Compound; Symmetry; System; Functional; Remark; Result; measured
lithium metagermanate (Li2GeO3); Cmc2_1, no. 36; Al atom occupying a Ge lattice site; r2SCAN with HSE06 band edges; -; transition level above valence band (+1/0) 0.63 eV; -
Sr2Zn2As3; C2/m, no. 12; -; HSE06+SOC; -; "undoped Seebeck coefficient (best conducting, 300 K) -9 μV/K; undoped Seebeck coefficient (second, 300 K) -559 μV/K"; -
BiZn2VO6; P-1; V on Zn's site, site 2i at 0.28 0.39 0.67, in the growth that favours it most; r2SCAN with HSE06 band edges; -; formation energy with Fermi level in mid gap -0.07 eV; -
YAu2; I4/mmm, no. 139; -; r²SCAN; -; "field gradient Vzz (Au) -11.4 ×10²¹ V/m²; field gradient's asymmetry (Au) 0.00; quadrupole coupling size (Au) 151 MHz; highest NQR line (Au) 75.4 MHz"; -
AuSbO3; C2/m, no. 12; -; GW (G0W0@HSE06); -; calculated least direct gap 1.66 eV; -
Fe5NiPt2; Pbam; -; r2SCAN+SOC; -; "magnetic anisotropy constant 0.31 MJ/m³; magnetic anisotropy energy 0.034 meV per magnetic atom; magnetic anisotropy field 0.42 T; magnetic hardness parameter 0.34; bound on the energy product 483 kJ/m³"; -
Nb2PtAu2; Immm, no. 71; -; r²SCAN; -; "field gradient Vzz (Au) -3.25 ×10²¹ V/m²; field gradient's asymmetry (Au) 0.61; quadrupole coupling size (Au) 43.0 MHz; highest NQR line (Au) 22.8 MHz"; -
Bi2MnPdO6; R3, no. 146; -; r2SCAN+SOC; -; "magnetic anisotropy constant 0.10 MJ/m³; magnetic anisotropy energy 0.082 meV per magnetic atom"; -
Cr3FeNi12; P4/mmm, no. 123; -; r2SCAN+SOC; -; "orbital moments (spins along c, Fe) 0.051 μB; orbital moments (spins along a, Fe) 0.048 μB"; -
Ta2FePd; P4/mmm, no. 123; -; r2SCAN+SOC; -; orbital moments (spins along a, Ta) 0.010 μB; -
NaCa3PtO6; R-3c, no. 167; -; HSE06; -; calculated band gap 0.56 eV; -
V2MoMn; Fm-3m; -; r²SCAN; -; "spin wave stiffness 7340 meV Å²; exchange stiffness 26 pJ/m"; -
ScHf2Zn; I4/mmm; -; r²SCAN; metallic, and in good metals electrons carry most of the heat; "bulk over shear modulus 1.54; longitudinal sound speed 4.28 km/s; transverse sound speed 2.52 km/s; mean sound speed 2.80 km/s; Debye temperature 305 K; minimum lattice thermal conductivity 0.69 W/(m K)"; -
ordered Sc2Te2.5S0.5; C2/m, no. 12; -; r2SCAN+SOC; The undoped crystal's own electrons and holes change the coefficient by 10 μV/K or more up to 10²¹ per cm³ at 300 K, up to 10²¹ at 600 K and up to 10²¹ at 900 K, and the second set's often at heavier doping and lower temperature too. Those values, of which some even have their sign reversed, hang on the overlap, and on giving electrons and holes the same relaxation time. r2SCAN can close a real gap; undoped Seebeck coefficient with scattering by density of states (300 K) -10 μV/K; -
amorphous Al0.9Hf0.1O1.55 on monolayer MoTe2; -; -; r²SCAN; "a learned potential made the glass; this method failed its lab check"; "insulator density 3.883 g/cm³; insulator's optical permittivity 2.891"; -
C10H6N2O4; P-1; S on O's site, site 2i at 0.29 0.43 0.92, in equilibrium with the phases into which the crystal would decompose; r2SCAN+rVV10 with HSE06 band edges; -; "formation energy with Fermi level at valence band top (charge +1) 0.12 eV; formation energy with Fermi level at valence band top (charge 0) -0.09 eV"; -
Sr4SbNTe; Cmcm, no. 63; -; r2SCAN+SOC; The undoped crystal's own electrons and holes change the coefficient by 10 μV/K or more up to 10¹⁹ per cm³ at 900 K, and the second set's often at heavier doping and lower temperature too. Those values hang on the gap, and on giving electrons and holes the same relaxation time. r2SCAN usually makes a gap too narrow. HSE06 gives these bands a gap of 1.09 eV; undoped conductivity over relaxation time (c, 300 K) 2.2e-06 ×10¹⁸ per Ω m s; -
Mn2Pd9Zn; P4/mmm, no. 123; -; r2SCAN+SOC; -; "orbital moments (spins along c, Mn) 0.013 μB; orbital moments (spins along a, Mn) 0.014 μB"; -
barium dititanate (BaTi2O5); C2/m, no. 12; -; GW (G0W0@r2SCAN); -; "calculated least direct gap 4.05 eV; calculated band gap with spin-orbit coupling 3.47 eV; calculated least direct gap with spin-orbit coupling 4.05 eV"; BaTi2O5 (C2): band gap 3.4 eV (single crystal, optical absorption edge)
1L BiOI on a Ta(100) electrode; -; -; r2SCAN+rVV10 with HSE06 band edges; "the sheet didn't stay whole; this method failed a lab check: a barrier's change between two contacts, against spectra"; electron barrier -0.282 eV; -
In0.0625Ga0.9375N–In0.25Al0.4375Ga0.3125N heterointerface, strained to In0.0625Ga0.9375N (0001); -; -; HSE06+SOC; the electron barrier from the first layer into the second missed its lab check; "electron barrier from the first layer into the second -0.060 eV; calculated second layer's gap 3.055 eV"; -
alpha-germanium telluride; -; -; r²SCAN; -; "elastic constant C33 30.4 GPa; elastic constant C44 27.0 GPa; elastic constant C66 36.4 GPa"; -
Y4IrTe; Pnma, no. 62; -; r²SCAN; -; "field gradient Vzz (Ir) 19.9 ×10²¹ V/m²; field gradient's asymmetry (Ir) 0.18; quadrupole coupling size (Ir) 393 MHz; highest NQR line (Ir) 197 MHz"; -
Ti5Rh6Au; Immm; 197Au Mössbauer spectrum; r²SCAN; -; "quadrupole splitting (Au) -0.50 mm/s; field gradient Vzz (Au) -4.41 ×10²¹ V/m²; field gradient's asymmetry (Au) 0.63"; -
Hf2Co12Si7; P-6; -; r2SCAN+SOC; -; "magnetic anisotropy constant -0.23 MJ/m³; magnetic anisotropy energy -0.059 meV per magnetic atom"; -
ZnO; P63mc; holes; HSE06+SOC; -; "Seebeck coefficient at 300 K (doping 1e+18 per cm³) 647 μV/K; Seebeck coefficient at 300 K (doping 1e+19 per cm³) 449 μV/K; Seebeck coefficient at 300 K (doping 1e+20 per cm³) 257 μV/K; Seebeck coefficient at 300 K (doping 1e+21 per cm³) 100 μV/K"; -
AuAsO4; C2/c; -; r²SCAN; -; "electron polaron mass 6.7 m_e; hole polaron mass 4.6 m_e"; -
Zr2Co2Au; P4/mbm, no. 127; -; r2SCAN+SOC; -; "magnetic anisotropy constant 0.24 MJ/m³; magnetic anisotropy energy 0.060 meV per magnetic atom"; -
TiMnRuIr; F-43m, no. 216; -; r2SCAN+SOC; -; "orbital moments (spins along [1 −1 1], Mn) 0.033 μB; orbital moments (spins along [1 −1 1], Ir) 0.031 μB; orbital moments (spins along [110], Ti) 0.011 μB; orbital moments (spins along [110], Mn) 0.040 μB"; -
MgPdTeO6; P-31c, no. 163; -; r2SCAN+SOC; -; undoped Seebeck coefficient with scattering by density of states (900 K) 359 μV/K; -
Ca2ZnO3; Cmc2_1, no. 36; Cl atom occupying an O lattice site, 8b position, fractional coordinates 0.15, 0.18, 0.51, optimal growth conditions for forming the defect; r2SCAN with HSE06 band edges; further charges may be stable; formation energy with Fermi level in mid gap 0.76 eV; -
ordered Bi2Te2.5S0.5; Cm, no. 8; -; r2SCAN+SOC; The undoped crystal's own electrons and holes change the coefficient by 10 μV/K or more up to 10¹⁹ per cm³ at 300 K, up to 10²⁰ at 600 K and up to 10²⁰ at 900 K, and the second set's often at heavier doping and lower temperature too. Those values hang on the gap, and on giving electrons and holes the same relaxation time. r2SCAN usually makes a gap too narrow. HSE06 gives these bands a gap of 0.04 eV; "undoped Seebeck coefficient (600 K) -3 μV/K; undoped Seebeck coefficient (900 K) 0 μV/K"; -